DFT results

* cubic ZrO2 [Fm-3m]: GGA-PBE calculated lowest direct bandgap 3.718 eV [lab value: ZrO2 (monoclinic, P21/c): smallest direct gap 5.3 eV (electron energy loss spectroscopy)]
* hexagonal YFO [P6₃/mmc, No. 194], in the ferromagnetic phase: DFT-LDA calculated bandgap 0.00 eV [lab value: YFeO3 (Pnma): band gap 2.6 eV (n-type electrode)]
* Li₂CdSiSe₄ [I4̄, No. 82], (001)-plane biaxial strain: +2.4%, cell clamped out of plane: GGA-PBEsol calculated lowest direct bandgap 2.303 eV
* lanthanum orthotantalate [P4̄m2, No. 115]: GGA-PBE formation energy from the elements -2.88 eV/atom
* Mg₄SnSiO₈ [P2/m, No. 10]: GGA-PBE volumetric mass density 4.271 g/cc, average nearest-neighbor distance 1.960 Å, length of lattice vector a 5.130 Å, unit cell dimension b 2.974 Å, c 9.485 Å, conventional-cell β 92.32 degrees
* Ta₂MoReS₈ [Cm, No. 8], -1.2% equibiaxial strain in (100): r²SCAN+D3(BJ) length of lattice vector a 12.39 Å, unit cell dimension b 3.203 Å, c 11.04 Å, volumetric mass density 6.902 g/cc, average nearest-neighbor distance 2.404 Å, d_min(S–first shell) 2.377 Å
* ZrTiO4 [P21212], -1.5% biaxial strain in the (010) plane: PET-OMat-S (machine-learned potential) average volume per atom 11.4 Å3/atom
* Mn₃Ni₃SbP₂ [P6̄, No. 174], with the lattice vectors of Mn₃Ni₃AsP₂: GGA-PBE net spin moment 0.74 Bohr magnetons per atom